LaRuSi3 [I4mm] by r2SCAN meta-GGA => shear modulus μ 66 GPa, elastic modulus 167 GPa
2H-PbI2 [P-3m1] by r2SCAN+rVV10 => shear modulus μ 7 GPa, elastic modulus 18 GPa; vs measured: shear modulus 6.59 GPa (CdI2 type, 298 K, Hill average of single-crystal elastic constants, Brillouin scattering)
Ca4InO5 [I4/m] by r2SCAN+rVV10 => shear modulus μ 68 GPa, elastic modulus 172 GPa
Tb3CuO6 [P-1, no. 2] by r2SCAN+U => shear modulus μ 65 GPa, elastic modulus 171 GPa
Sc3GeS2 [Immm, no. 71] by DFT (PBEsol) => shear modulus μ 63 GPa, elastic modulus 156 GPa
Fe3Co [P4/mmm, no. 123] by r2SCAN meta-GGA => shear modulus μ 106 GPa, elastic modulus 270 GPa
Ag2NiO2 [C2/m, no. 12] by r2SCAN meta-GGA => shear modulus μ 39 GPa, elastic modulus 107 GPa
orthorhombic CuGeO3 by r2SCAN+U+rVV10 => shear modulus μ 35 GPa, elastic modulus 89 GPa
TaRhSn [F-43m, no. 216] by r2SCAN meta-GGA => shear modulus μ 76 GPa, elastic modulus 201 GPa
Y3SbTe2 [Immm] by r2SCAN+rVV10 => shear modulus μ 34 GPa, elastic modulus 87 GPa
CoBe2 [Cmcm] by r2SCAN meta-GGA => shear modulus μ 128 GPa, elastic modulus 313 GPa
Heusler Ni2ZrIn [Fm-3m, no. 225] by r2SCAN meta-GGA => shear modulus μ 59 GPa, elastic modulus 157 GPa
γ-Er2Si2O7 by r2SCAN meta-GGA => shear modulus μ 71 GPa, elastic modulus 185 GPa; vs measured: Young's modulus 144 GPa (polycrystal, nanoindentation)
Y2Co2Zn [Immm] by DFT (PBEsol) => shear modulus μ 38 GPa, elastic modulus 102 GPa
NbCuSi2 [P4/nmm] by r2SCAN meta-GGA => shear modulus μ 115 GPa, elastic modulus 283 GPa
rhombohedral BiAlO3 [R3c, no. 161] by r2SCAN meta-GGA => shear modulus μ 72 GPa, elastic modulus 183 GPa
Zr2Al3C4 [P63/mmc, no. 194] by r2SCAN meta-GGA => shear modulus μ 163 GPa, elastic modulus 384 GPa; vs measured: Zr2Al3C4 (P63mc): shear modulus 152 GPa (ceramic), Young's modulus 362 GPa (ceramic)
CaAg2O4 [I41/a, no. 88] by r2SCAN+rVV10 => shear modulus μ 50 GPa, elastic modulus 132 GPa
LiRa3Ti5Ta3O21 [Cmc21, no. 36] by r2SCAN meta-GGA => shear modulus μ 87 GPa, elastic modulus 221 GPa
Mg30MnVO32 [P4/mmm, no. 123] by r2SCAN+U => shear modulus μ 131 GPa, elastic modulus 311 GPa
Zr4CN3 [R-3m, no. 166] by r2SCAN meta-GGA => shear modulus μ 166 GPa, elastic modulus 408 GPa
NaZn2InTe4 [I-42m, no. 121] by r2SCAN+rVV10 => shear modulus μ 11 GPa, elastic modulus 29 GPa
Mn3Rh13 [Amm2] by r2SCAN meta-GGA => shear modulus μ 127 GPa, elastic modulus 322 GPa
La4Ga3Ge [Pmm2, no. 25] by r2SCAN meta-GGA => shear modulus μ 31 GPa, elastic modulus 79 GPa